Task: estimate the r2SCAN meta-GGA result for PbZn3SSe3 [Pmm2] (+1.5% uniaxial strain along [010]) (remark: doubtful).
Answer: directionally averaged hole effective mass (harmonic mean) 0.481 mₑ

Q: What does HSE06 hybrid DFT give for Au7AgCuSn3 [Imm2] (+1.2% uniaxial strain parallel to [010])?
A: The theoretical bandgap is 0.00 eV.

Q: What does DFT (PBEsol) give for NiPtAg12 [P-1]?
A: The softest optical mode frequency at q = 0 (negative if unstable) is 61.58 cm-1.

Task: estimate the r2SCAN+rVV10 result for MoRuSi [P-6m2] (at the lattice parameters of MoRuGe).
Answer: N(E) within ~0.2 eV of EF 0.366 states/eV per atom and average Fermi velocity 5.329 10⁵ m/s

Q: What does PET-OMAD-S (machine-learned potential) give for SrCuGe3 [I4mm]?
A: The volume per atom is 19.5 Å³ per atom.

Task: estimate the r2SCAN-L result for In2GaSbN4 [Amm2].
Answer: N(E) within ~0.2 eV of EF 0.143 states/eV per atom

Task: estimate the DFT-LDA result for Co3Ni2Cu2 [R3m].
Answer: N(E) within ~0.2 eV of EF 0.966 states/eV per atom, near-EF spin polarization -63.51 % and largest atomic spin magnetic moment 1.568 μ_B

Q: What does WC give for ordered NaSi0.75Ge0.25 [Pmm2] (+0.5% biaxial strain parallel to (010))?
A: The N(E) within ~0.2 eV of EF is 0.265 states/eV per atom.

Experiment gives VS (P63/mmc) at ambient pressure a volume of 14.21 Å³/atom (diffraction).
Q: What does r2SCAN meta-GGA give for NiAs-type vanadium monosulfide (at p = 7.5 GPa)?
A: The volume per atom is 12.7 Å³ per atom.

Q: What does DFT (PBEsol) give for MnCoHfSi2 [I-4m2]?
A: The softest optical mode frequency at q = 0 (negative if unstable) is 119.6 cm-1.

Q: What does DFT (PBEsol) give for NbNi5 [C2/m]?
A: The formation enthalpy is -0.21 eV per atom.

Q: What does LAK give for ordered TaSi0.5Ge1.5 [C2] (remark: doubtful: it includes the strain energy of another functional's geometry)?
A: The formation enthalpy is -0.09 eV per atom.

Task: estimate the DFT (PBEsol) result for W3Pt [Pm-3n].
Answer: N(E) within ~0.2 eV of EF 0.914 states/eV per atom, polycrystalline shear modulus in the Voigt-Reuss-Hill approximation 110.4 GPa, isotropic Young's modulus in the Voigt–Reuss–Hill (VRH) scheme 297.2 GPa, c11 617.1 GPa, c12 171.9 GPa and c44 66.22 GPa

Task: estimate the PBEsol+D3 result for Ga2SSe2 [P-3m1].
Answer: N(E) within ~0.2 eV of EF 0.305 states/eV per atom

Q: What does rMS-RPBEl give for CaLaAg [I4mm] (at the lattice parameters of CaLaZn)?
A: The N(E) within ~0.2 eV of EF is 1.272 states/eV per atom and the average Fermi velocity is 2.827 10⁵ m/s.

Q: What does r2SCAN meta-GGA give for Ba2CuO3 [Immm]?
A: The cell length a is 3.798 angstrom, the unit cell dimension b is 4.116 angstrom, the cell length c is 13.07 angstrom, the density is 6.279 g/cm3, the average nearest-neighbor distance is 2.199 angstrom and the distance from oxygen to the closest atom in its first coordination shell is 1.922 angstrom.

Q: What does r2SCAN meta-GGA give for TiTa4Re5 [P4/mmm]?
A: The c44 is 119.5 GPa, the Poisson's ratio (Hill) is 0.294, the longitudinal sound speed in the polycrystalline material is 5.115 km/s, the polycrystalline transverse sound velocity is 2.764 km/s and the Debye temperature ΘD from the average sound velocity is 364.7 K.

Task: estimate the r2SCAN+rVV10 result for ZnSc2O [R-3m].
Answer: N(E) within ~0.2 eV of EF 0.536 states/eV per atom and average Fermi velocity 3.914 10⁵ m/s

Q: What does DFT-LDA give for Fe6CoGe [P4/mmm]?
A: The magnetic moment is 1.78 μB/atom.

As measured, ZnGeAs2 (I-42d) has a volume of 22.40 Å³/atom (diffraction).
Task: estimate the DFT (PBEsol) result for chalcopyrite zinc germanium arsenide.
Answer: volume per atom 22.4 Å³ per atom

Task: estimate the HSE06 hybrid DFT result for Ba2LaIrO6 [C2/m].
Answer: largest atomic spin magnetic moment 1.293 μ_B

Q: What does DFT (PBEsol) give for Pd5Ni4 [Immm] (spins alternating (100) planes)?
A: The magnetic moment is 0.00 μB/atom.

Q: What does GW (G₀W₀@PBE) give for SrCa2Ga4O9 [R32]?
A: The theoretical smallest direct gap is 4.174 eV.

Task: estimate the RPA@r2SCAN result for IrSn [Cmcm].
Answer: formation enthalpy -0.29 eV per atom

Task: estimate the vdW-DF3-opt1 result for Li3MgRu4Zn4 [Cm].
Answer: N(E) within ~0.4 eV of EF 0.502 states/eV per atom

Q: What does SevenNet-l3i5 (machine-learned potential) give for Mn5FeC2 [Pmn21] (at p = 6 GPa)?
A: The volume per atom is 9.0 Å³ per atom.

Q: What does MS2 give for Nb2VN3 [R32] (+2.4% uniaxial strain along [1-100])?
A: The theoretical bandgap is 0.00 eV.

Q: What does vdW-DF2 give for SrSc2S3O [Cmc21] (+1.5% biaxial strain parallel to (001))?
A: The volume per atom is 21.1 Å³ per atom.

Q: What does rev-vdW-DF2 give for TaNbVN3 [P3m1] (+1% biaxial strain parallel to (0001))?
A: The N(E) within ~0.2 eV of EF is 0.146 states/eV per atom, the energy relative to the unstrained structure is 4.624 meV atom⁻¹ and the mean in-plane normal stress in the tension-positive convention is 7.136 GPa.

Task: estimate the r2SCAN meta-GGA result for Hf3Pd4Si4 [Immm] (at the lattice parameters of Nb3Pd4Si4).
Answer: polycrystalline shear modulus in the Voigt-Reuss-Hill approximation 106.0 GPa, isotropic Young's modulus in the Voigt–Reuss–Hill (VRH) scheme 273.3 GPa, Poisson's ratio (Hill) 0.289, longitudinal sound speed in the polycrystalline material 5.795 km/s, polycrystalline transverse sound velocity 3.159 km/s and Debye temperature ΘD from the average sound velocity 423.0 K

Q: What does DFT (PBEsol) give for Rb2PtF6 [P-3m1]?
A: The static relative permittivity is 6.3.

Task: estimate the r2SCAN meta-GGA result for Ta4Ni [I4/m] (at the lattice parameters of Ta4Rh).
Answer: theoretical bandgap 0.00 eV